DFT results

Q: What does DFT-r2SCAN give for ZrO2 (space group P42/nmc, #137) (+1% (100) biaxial strain) (remark: without LO-TO splitting)?
A: The highest zone-center phonon frequency is 645 cm-1.
Measurements on unstrained ZrO2 (tetragonal, P42/nmc) find a highest zone-centre phonon of 648 cm⁻¹ (powder, Raman spectroscopy).

Q: What does DFT-r2SCAN give for ordered In0.5Ga0.5Sb0.75As0.25 (space group P3m1, #156) (+3% biaxial (0001) strain at constant perpendicular cell length) (remark: without LO-TO splitting)?
A: The highest zone-center phonon frequency is 207 cm-1.

Q: What does DFT-PBEsol give for GdAgGa2Al (space group I-4m2, #119) (remark: without LO-TO splitting)?
A: The highest zone-center phonon frequency is 270 cm-1.

Q: What does DFT-PBEsol give for Pd3Nb2O8 (space group P-1, #2) (remark: without LO-TO splitting)?
A: The highest zone-center phonon frequency is 766 cm-1.

Q: What does MACE-MPA-0 (machine-learned potential) give for ScPd2Ga (space group P63/mmc, #194) (remark: without LO-TO splitting)?
A: The highest zone-center phonon frequency is 206 cm-1.

Task: estimate the DFT-PBEsol result for Hg3Se2Te (space group P3m1, #156) (remark: without LO-TO splitting).
Answer: highest zone-center phonon frequency 171 cm-1

Task: estimate the DFT-r2SCAN result for NiAgSn8 (space group C222, #21) (remark: without LO-TO splitting).
Answer: highest zone-center phonon frequency 170 cm-1

Task: estimate the DFT-HSE06 result for Ba2ZnWO6 (space group Fm-3m, #225) (remark: without LO-TO splitting).
Answer: highest zone-center phonon frequency 838 cm-1
Measurements on it find a highest zone-centre phonon of 822 cm⁻¹ (powder, Raman).